{"formula": "Sr4TiTa3O12", "sg": "P4/mmm", "xc": "r²SCAN", "cell volume per atom [Å³/atom]": 12.9}
{"formula": "BiSe", "sg": "C2/m", "xc": "HSE06+D3", "cell volume per atom [Å³/atom]": 31.4, "measured": "BiSe (Fm-3m): volume = 26.87 Å³/atom (diffraction)"}
{"formula": "SnSi", "sg": "P6_3mc", "xc": "HSE06", "cell volume per atom [Å³/atom]": 27.1}
{"formula": "Ta2O3Br3", "sg": "Pmmm", "xc": "HSE06", "cell volume per atom [Å³/atom]": 26.3}